Simulation summary

With GGA-PBEsol, we obtain for GaB3P4 (space group Cm, monoclinic) a compression modulus of 137 GPa.

With PET-OMat-S (machine-learned potential), we obtain for V2SiMoC4 (space group P3m1, trigonal) (remark: without LO-TO splitting) a top zone-centre optical mode of 742 cm^-1.

Calculations on ordered Ge0.5Si5.5C (space group R3m, rhombohedral) with r²SCAN yield a heat of formation of 0.3 eV/atom.

Calculations on SrCo2O3 (space group Cmmm, orthorhombic) with GGA-PBEsol (remark: doubtful) yield a maximum atom-resolved spin moment of 1.161 μ_B.

Calculations on stannite-type Cu2HgGeS4 (uniaxially strained by -1.5% along [110]) with MACE-MPA-0 (machine-learned potential) (remark: without LO-TO splitting) yield a top zone-centre optical mode of 330 cm^-1.

Calculations on ScBS3 (space group R-3c, rhombohedral) with GGA-PBEsol yield a Debye temperature (elastic) of 439.4 K.

Calculations on NaSnAs (space group R3m) with DFT-LDA (remark: doubtful: the gap is so narrow that the bands may be inverted) yield a CBM effective mass of 0.26 m0.

Calculations on ScGaZnO4 (space group R3m, rhombohedral) (biaxial ε∥ = -0.75%, (0001) plane) with SevenNet-0+D3(BJ) (machine-learned potential) yield an E_strain of 1.121 meV per atom and a direction-averaged in-plane stress σip (positive for tension) of -2.132 GPa.

With PET-MAD-S 1.6 (machine-learned potential), we obtain for Ba2Zn2SiGa (space group P-6m2, hexagonal) a C44 of 23.52 GPa, a VRH Poisson's ratio of 0.274, a polycrystalline longitudinal sound velocity of 3.620 km/s, a polycrystalline shear wave velocity of 2.021 km/s and a Debye temperature (elastic) of 221.6 K.

With r²SCAN+rVV10, we obtain for CaMnF6 (space group R-3) (+0.5% biaxial strain in the (0001) plane) (remark: doubtful: it relaxed to a cell whose proportions differ from the given one's by over 8%) a volume of 13 A^3/atom.

Calculations on VS2 (space group P63/mmc, hexagonal) with PBEsol+DMFT yield a max. long-lived d moment (PM state) of 0.467 μ_B, a maximum instantaneous local moment of a d shell of 1.854 μ_B and a mass enhancement m*/m of 1.448.

Calculations on Hf2TeSe3 (space group Cm) with MS2 (remark: doubtful: it includes the strain energy of another functional's geometry) yield a heat of formation of -1.2 eV/atom.

With GGA-PBEsol, we obtain for Ta3Cu (space group Pm-3n, cubic) a N(E) within ~0.2 eV of EF of 1.321 states/eV per atom.

Calculations on ordered YNi2Sn0.5Si1.5 (space group Amm2, orthorhombic) with PET-OMat-S (machine-learned potential) yield a VRH shear modulus G of 47.13 GPa, a Hill Young's modulus EH of 125.4 GPa, a VRH Poisson's ratio of 0.331, a polycrystalline longitudinal sound velocity of 5.421 km/s, a polycrystalline shear wave velocity of 2.727 km/s and a Debye temperature (elastic) of 360.3 K.

Calculations on L21 Zr2TiAl with PBEsol+SOC yield a N(E) within ~0.2 eV of EF of 1.278 states/eV per atom, a maximum atom-resolved spin moment of 0.895 μ_B and a maximum on-site orbital magnetic moment (absolute value) of 0.013 μ_B.

Calculations on ordered Ga0.75Al0.25P (space group P-4m2, tetragonal) (biaxial ε∥ = -0.75%, (001) plane) with SevenNet-0 (machine-learned potential) yield an E_strain of 0.669 meV per atom and a direction-averaged in-plane stress σip (positive for tension) of -0.689 GPa.

With GGA-PBEsol, we obtain for LaNiSb (space group P63/mmc) a heat of formation of -0.9 eV/atom.

With SOGGA, we obtain for Zn5SSe4 (space group I-4m2) a hole effective mass (harmonic mean over directions) of 0.266 m0.

Experimentally, Cd0.4Hg0.6Te (alloy, F-43m) has a thermal conductivity of 0.924 W/(m K) (298 K, laser flash). Calculations on ordered Cd0.4Hg0.6Te (space group R3m, rhombohedral) with GGA-PBEsol yield a lowest ω_opt(Γ) (< 0 if imaginary) of 16.63 cm^-1, an average lattice thermal conductivity at 300 K of 1.653 W/(m K), a lattice contribution to the thermal conductivity normal to the c axis at 300 K of 1.807 W/(m K) and an average lattice thermal conductivity of the isotopically pure crystal at 300 K of 1.662 W/(m K).

Experiment gives Lu2Si2O7 (C2/m) an optical gap of 7.15 eV (10 K, exciton peak in synchrotron VUV luminescence excitation). Calculations on beta-Lu2Si2O7 with TM yield a calculated electronic band gap of 4.5 eV.

Calculations on Lu2Ge2O7 (space group C2/m, monoclinic) with HSE yield a calculated lowest direct band-gap energy E_dir of 5.742 eV, a VRH shear modulus G of 57.19 GPa, a Hill Young's modulus EH of 151.3 GPa, a VRH Poisson's ratio of 0.323, a polycrystalline longitudinal sound velocity of 5.704 km/s and a polycrystalline shear wave velocity of 2.920 km/s.

With DFT-LDA, we obtain for ordered Mg0.75Hg0.25O (space group C2/m, monoclinic) a volume of 11 A^3/atom.

Calculations on SrCuSb (space group P63/mmc, hexagonal) with GGA-PBEsol yield a volume of 25 A^3/atom.

Calculations on Ti3VC2 (space group R-3m, rhombohedral) with r²SCAN yield a 300 K lattice-scattering resistivity in the basal plane of 52.72 uOhm cm, a phonon resistivity ρph parallel to c at T = 300 K of 64.35 uOhm cm, a total EPC strength λ of 0.573 and an electron mean free path at 300 K of 2.838 nm.

Experimentally, BaSi2 (P-3m1) at ambient pressure has a volume of 25.20 Å³/atom (diffraction). With HSE, we obtain for trigonal BaSi2 (under an applied pressure of 2 GPa) a volume of 25 A^3/atom.

With r²SCAN, we obtain for LuScAl4S8 (space group C2/m, monoclinic) (in the LuScIn4S8 lattice) a N(E) within ~0.4 eV of EF of 0.396 states/eV per atom.

With r²SCAN, we obtain for ZnAlBO4 (space group I-4, tetragonal) (biaxial ε∥ = -0.8%, (001) plane) an out-of-plane strain normal to (001) of 1.052 %.

With SevenNet-0 (machine-learned potential), we obtain for CrAl4 (space group Im-3m, cubic) a VRH shear modulus G of 52.90 GPa, a Hill Young's modulus EH of 137.3 GPa, a C11 of 188.5 GPa, a C12 of 75.63 GPa, a C44 of 50.66 GPa and an ω_max(Γ) of the simulation cell of 429.7 cm^-1.

Calculations on Zr2CoSi2 (space group Immm) (on the lattice of Zr2PdSi2) with r²SCAN yield an average nearest-neighbor distance of 2.531 Å and a mean bond length between the Co site and its 4 nearest neighbours of 2.351 Å.

Calculations on HfSi2GeO8 (space group Cmm2) with GGA-PBEsol yield a heat of formation of -2.6 eV/atom.

With r²SCAN, we obtain for SrAg2O2 (space group I41/amd, tetragonal) a CBM effective mass of 0.87 m0.

Calculations on Si5C (space group Imm2, orthorhombic) (under an applied pressure of 4.5 GPa) with DFT-LDA yield a volume of 15 A^3/atom.